Computed values

crystal	space group	method	volume [Å³/atom]	lab value
Ti6Nb5Pd	#71	r2SCAN	17.0	-
Ti2NbNi	#123	r2SCAN	15.3	-
CsBa2Cl5	#14	r2SCAN+rVV10	32.1	-
Mn2Al5	#12	r2SCAN	14.5	-
WNi4Ru	#216	r2SCAN	11.6	-
ZrTaB2	#38	r2SCAN	12.3	-
Hf2Rh3Zn2	C2/m	r2SCAN	16.0	-
CuCdCl4·4H2O	P-1	r2SCAN+U+rVV10	12.2	volume 12.84 Å³/atom (299 K, diffraction)